Simulation summary

Calculations on orthorhombic Pd₄ZnCuAl₂ (Cmmm) with AM05 yield an electronic DOS in a window of about ±0.4 eV centered on the Fermi energy of 0.311 states/eV per atom and an enthalpy of mixing ΔH_mix from the I4/mmm end members Pd₂CuAl and Pd₂ZnAl of 1.986 meV/atom. Calculations on rhombohedral lanthanum(III) selenide (La₂Se₃) (R3̄c) with GW (G0W0@r2SCAN) yield a computed Eg^dir of 3.787 eV. In the lab, La2Se3 (I-43d) shows a band gap of 2.3 eV. With HSE06, we obtain for HfTa2C2 (Immm) an average volume per atom of 14 Å³ per atom. Calculations on orthorhombic IST (In₃SbTe₂) (Immm) (under 1 GPa pressure) with r2SCAN yield a maximum first-shell In–neighbour separation r_max of 3.118 Å and a relative change in volume ΔV/V0 of -1.897 %. Calculations on cubic calcium scandate (CaSc₂O₄) (Fd3̄m) with PBEsol yield a CBM effective mass of 0.84 m₀. Calculations on tetragonal SrPtSi₃ (I4mm) (under 5 GPa pressure) with HSE06 yield an electronic DOS in a window of about ±0.2 eV centered on the Fermi energy of 0.249 states/eV per atom. Calculations on monoclinic LaScTa₂O₈ (C2) with PBEsol yield a Debye characteristic temperature from elastic data of 293.2 K. With HSE06, we obtain for hexagonal AuRhO₂ (P6₃/mmc) a computed Eg^dir of 2.397 eV. Calculations on hexagonal Nb₂TiAlC₂ (P6₃mc) with N12 yield a formation energy of -0.7 eV per atom. Calculations on monoclinic Pd₄AuIn (C2/m) (under 3 GPa pressure) with r2SCAN yield an electronic DOS in a window of about ±0.2 eV centered on the Fermi energy of 0.398 states/eV per atom. With PET-OMAD-S (machine-learned potential), we obtain for PbZnSSe (P3m1) a bulk modulus of 50 GPa. With PBEsol, we obtain for rhombohedral Cs₃Ga₃Sb₂AsH₃ (R3) an average volume per atom of 26 Å³ per atom. Calculations on MoW3 (Immm) with RPA@r2SCAN yield a formation energy of 0.0 eV per atom. With HSE06+BSE, we obtain for monoclinic yttrium niobate (YNbO₄) (P2/c) a binding energy E_bind of the lowest momentum-direct exciton of 1.068 eV, a first bright exciton energy EX of 4.789 eV and a n_BSE(589 nm) of 2.229. Calculations on rhombohedral Na₄ZnAs₂ (R3̄m) with PET-MAD-S 1.6 (machine-learned potential) yield a formation energy of -0.6 eV per atom. Calculations on cubic MgAuGa (F4̄3m) with r2SCAN yield an average volume per atom of 20 Å³ per atom. In the lab, MgAuGa (P-62m) shows a volume of 17.62 Å³/atom (296 K, diffraction). Calculations on Mo5RuPtAl (Pmm2) with r2SCAN yield an average volume per atom of 15 Å³ per atom. With HSEsol, we obtain for B33 NiTi (-1.5% biaxial (001) strain at constant perpendicular cell length) an electronic DOS in a window of about ±0.2 eV centered on the Fermi energy of 0.235 states/eV per atom, a mean Fermi velocity ⟨vF⟩ of 4.164 10⁵ m/s, an E_strain of 7.190 meV/atom and a direction-averaged in-plane stress σip (positive for tension) of -6.242 GPa. With MN15-L, we obtain for tetragonal Ga₂AlP₂As (I4̄m2) a CBM effective mass of 0.34 m₀. Calculations on trigonal barium metatantalate (BaTa₂O₆) (P3̄1m) (+0.8% (0001) biaxial strain) with r2SCAN yield a softest optical mode frequency at q = 0 (negative if unstable) of 22.34 cm^-1, a directionally averaged lattice thermal conductivity κL at 300 K of 3.755 W/m-K, an in-plane (⊥ c) lattice thermal conductivity at 300 K of 4.625 W/m-K, a c-axis component of the lattice thermal conductivity tensor at 300 K of 2.015 W/m-K and a directionally averaged lattice thermal conductivity at 300 K without isotope scattering of 3.760 W/m-K. Calculations on tetragonal YBaCuFeO₅ (P4mm) with r2SCAN (remark: not the ground state) yield a computed band gap of 0.0 eV. Calculations on monoclinic Ba₂HgBiSb (P2₁/m) with PBEsol yield a computed band gap of 0.0 eV. With r2SCAN, we obtain for cubic calcium nitride fluoride (Ca₂NF) (Fd3̄m) a volumetric mass density of 3.070 g/cm³, an average nearest-neighbour interatomic distance of 2.435 Å, a cell parameter a of 9.930 Å and an average nearest-neighbor distance around Ca (CN = 6) of 2.487 Å. With PET-OMAD-S (machine-learned potential), we obtain for CaPtBN (P4/nmm) (remark: without LO-TO splitting) an ω_max(Γ) of 1302 cm^-1. Calculations on Mo2Ru (I4/mmm) with revTPSS yield an average volume per atom of 15 Å³ per atom. Calculations on rhombohedral Pb₃CdS₂Se₂ (R3m) ([112̄0] axis strained uniaxially by -3%) with PBEsol (remark: without LO-TO splitting) yield an ω_max(Γ) of 233 cm^-1. Calculations on rhombohedral Li₃CaRu₂Ga₆ (R3m) with r2SCAN yield a volumetric mass density of 5.617 g/cm³, an average nearest-neighbour interatomic distance of 2.638 Å, a cell parameter a of 5.388 Å, a c-axis lattice parameter of 24.04 Å, an average nearest-neighbor distance around Ca (CN = 16) of 3.130 Å and an average nearest-neighbor distance around Li (CN = 16) of 3.093 Å. Calculations on orthorhombic WMoIrCo (Pmmm) with LDA yield an average volume per atom of 13 Å³ per atom. With BEEF-vdW, we obtain for tetragonal BiTeO (I4/mmm) an average volume per atom of 25 Å³ per atom. With PET-MAD-S 1.6 (machine-learned potential), we obtain for tetragonal CdIn₂SnAs₄ (I4̄2m) a formation energy of -0.3 eV per atom. With PBEsol, we obtain for tetragonal HfIn₂Zn (I4̄m2) (remark: without LO-TO splitting) an ω_max(Γ) of 175 cm^-1. With PBEsol, we obtain for monoclinic Mg₃Hg₃Se₂S₄ (Cm) a softest optical mode frequency at q = 0 (negative if unstable) of 25.95 cm^-1.